DFT results

RbMnSb in P4/nmm, in the CsMnSb lattice by r²SCAN -> shear sound speed (polycrystalline) 1.659 km/s, Debye temperature (elastic) 165.9 K
indium(III) phosphide (InP), under uniaxial strain of -2% in the [111] direction by PET-MAD-S 1.6+D3(BJ) (machine-learned potential) -> strain energy per atom 3.146 meV atom⁻¹, tension-positive uniaxial stress -2.010 GPa
vanadium(III) oxide bromide (VOBr), ultrathin sheet by optB86b-vdW+U (remark: doubtful: the run may have ended in a false, metastable or unconverged electronic or spin state) -> density of states within about 0.2 eV of the Fermi energy 0.684 states/eV per atom, near-E_F spin polarization 100 %, largest local magnetic moment (spin contribution) 1.989 μ_B
ordered Sn0.5Si0.5C4 in P1, P1-ordered, unlike-pair fraction 80% by GFN1-xTB (tight binding) -> calculated VBM–CBM gap 0.55 eV
Ba2Mn7F18 in P-1 by PBE+U -> average volume per atom 14.6 Å3/atom
Hf2ZrTi2N5 in R-3m, under uniaxial strain of -1.5% in the [0001] direction by PBE -> average volume per atom 10.9 Å3/atom
ordered In0.5Ga0.5Te in I222, -3% equibiaxial strain in (001) by vdW-DF-C09 -> strain energy per atom 10.76 meV atom⁻¹, direction-averaged in-plane stress σ_ip (positive for tension) -2.045 GPa
Hf2VN3 in I4/mmm by PET-OMat-S (machine-learned potential) (remark: without LO-TO splitting) -> highest optical phonon frequency at Γ 655 1/cm
GeSi7 in Amm2 by PBE -> conduction-band effective mass 0.31 m0
CoNiCu2 in P4mm by SevenNet-l3i5 (machine-learned potential) -> elastic stiffness constant C44 102.3 GPa, Poisson's ratio ν_H in the Hill approximation 0.341, longitudinal sound velocity v_l (polycrystalline) 5.724 km/s, shear sound speed (polycrystalline) 2.813 km/s, Debye temperature (elastic) 418.9 K
rutile-type silicon dioxide by LDA -> calculated smallest valence-to-conduction band gap at the same k-point 4.829 eV [experiment: optical gap = 8.75 eV (single crystal, 290 K, optical absorption threshold)]
ordered Ga0.5Al0.5Bi in P3m1, +1% equibiaxial strain in (0001) by PBEsol -> average volume per atom 32.3 Å3/atom